Calculated properties

With DFT (r2SCAN), we obtain for Pd3TeO6 (space group No. 146) a volume of 12.6 Å³/atom.

With MACE-MPA-0 (machine-learned potential), we obtain for the barium osmium indium oxide Ba2OsInO6 (space group No. 225) (remark: not the ground state) a bulk modulus of 132 GPa.

With PET-OMat-S (machine-learned potential), we obtain for CdPtInPb (space group F-43m) a volume of 22.8 Å³/atom.

Calculations on InGa3As4 (space group P-4m2) (on the lattice of InGa3P4) with PBE0 yield a theoretical band gap of 2.50 eV. Experiment gives In0.25Ga0.75As (alloy, F-43m) a band gap of 1.18 eV (film, strained on GaAs, optical measurement).

With r²SCAN+rVV10, we obtain for Ti2SiPb (space group No. 187) (-1% biaxial strain parallel to (0001)) a density of states within about 0.2 eV of the Fermi level of 0.608 states/eV per atom.

With MACE-MPA-0 (machine-learned potential), we obtain for LiSbO2 (space group R-3m) (remark: without LO-TO splitting) a highest zone-center phonon frequency of 378 cm-1.

With GFN1-xTB (tight binding), we obtain for NbMo3S7Se (space group No. 156) (+0.5% biaxial strain parallel to (0001)) (remark: doubtful: it relaxed to a cell whose proportions differ from the given one's by over 8%) a density of states within about 0.4 eV of the Fermi level of 0.260 states/eV per atom, an energy relative to the unstrained cell of 0.540 meV/atom and a mean in-plane stress, positive in tension of 0.856 GPa.

With DFT (PBE), we obtain for Zn2NBr (space group No. 62) (-2.4% biaxial strain parallel to (100)) a longest distance from N to its first shell of neighbours of 1.951 Å and a strain normal to the (100) plane of 1.956 %.

Calculations on La3AgSiS7 (space group P63) (-1.5% biaxial strain in the (0001) plane) with DFT (PBE) yield a strain normal to the (0001) plane of 1.346 %.

With DFT (r2SCAN), we obtain for the rubidium copper selenide Rb5CuSe3 (space group No. 189) a volume of 40.0 Å³/atom.

Calculations on Sc2O2S (space group P63/mmc) (+1.5% uniaxial strain along [1-100]) with rSCAN yield a mean electron effective mass of 0.79 m_e.

Calculations on cubic K2SnBr6 with DFT (PBEsol) yield a theoretical band gap of 1.03 eV.

With PET-OMat-S (machine-learned potential), we obtain for InBSb2 (space group No. 160) a shear modulus (Hill average) of 15.67 GPa, a Young's modulus (Hill average) of 42.18 GPa, an elastic constant C11 of 57.85 GPa, an elastic constant C12 of 25.18 GPa, an elastic constant C13 of 50.98 GPa and an elastic constant C33 of 99.36 GPa.

With rVV10, we obtain for Ti2PtPdSi4 (space group Pm) (-3.6% biaxial strain in the (100) plane) a theoretical band gap of 0.00 eV.

With DFT (r2SCAN), we obtain for ZnTe (space group F-43m) a volume of 28.3 Å³/atom. Experiment gives it a volume of 28.22 Å³/atom (diffraction).

With DFT (PBEsol), we obtain for ZB GaAs a Poisson's ratio (Hill average) of 0.241, a Vickers hardness (empirical estimate) of 6.478 GPa, a longitudinal speed of sound in a polycrystal of 4.873 km/s, a transverse speed of sound in a polycrystal of 2.847 km/s and an elastic Debye temperature of 332.1 K. In experiments on GaAs (F-43m), the Poisson's ratio is 0.244 (isotropic average of measured elastic constants), the microindentation hardness is 721 kgf/mm² (zinc blende, 20 g load, PMT-3 microhardness tester), the longitudinal speed of sound is 5.15 km/s (acoustic velocity for backward Brillouin scattering), the transverse speed of sound is 3.35 km/s (single crystal, 300 K, piezoelectrically active shear mode) and the Debye temperature is 344 K (0 K).

Calculations on Y3Fe4Zn4 intermetallic (space group No. 217) with DFT (PBE) yield a net magnetic moment of 0.60 μB/atom.

With WC, we obtain for CuAl2-type Mo2B (+2% biaxial strain parallel to (001)) a theoretical band gap of 0.00 eV. In experiments on unstrained Mo2B (I4/mcm), the band gap is 0 eV (a metal, no gap).

With GFN1-xTB (tight binding), we obtain for the tin silicide Sn3Si5 (space group No. 156) a lowest optical phonon at the zone centre (negative if imaginary) of 31.67 cm⁻¹.

Calculations on Cd4Se3Te (space group No. 156) with bond-order (force field) (remark: without LO-TO splitting) yield a highest zone-center phonon frequency of 221 cm-1.

Calculations on the magnesium tin nitride MgSnN2 (space group No. 160) with PET-OMAD-S (machine-learned potential) yield a lowest optical phonon at the zone centre (negative if imaginary) of 122.2 cm⁻¹.

Calculations on the nickel aluminum oxide NiAl2O4 (space group No. 227) with rigid-ion Morse (force field) (remark: without LO-TO splitting) yield a highest zone-center phonon frequency of 958 cm-1. In the lab, NiAl2O4 (alloy, Fd-3m) shows a highest zone-centre phonon of 748 cm⁻¹ (nanostructure, Raman).

With DFT (r2SCAN), we obtain for L10 FePd (space group No. 123) a formation energy of -0.12 eV/atom.

Calculations on the indium gallium phosphide InGaP2 (space group No. 115) with DFT (r2SCAN) yield an elastic constant C13 of 58.88 GPa, an elastic constant C33 of 119.8 GPa, an elastic constant C44 of 54.94 GPa, a Poisson's ratio (Hill average) of 0.268, a Vickers hardness (empirical estimate) of 6.513 GPa and a longitudinal speed of sound in a polycrystal of 5.529 km/s.